Calculated properties

- ordered AlAs$_{0.5}$Sb$_{0.5}$ [P$\bar{4}$m2, tetragonal]: GW (G0W0 from PBE) computed minimum direct band gap 1.325 eV
- cubic antiperovskite Sr$_{3}$NBi: GW (G0W0 from PBE) computed minimum direct band gap 0.536 eV; vs expt.: band gap = 0.89 eV (powder, diffuse reflectance)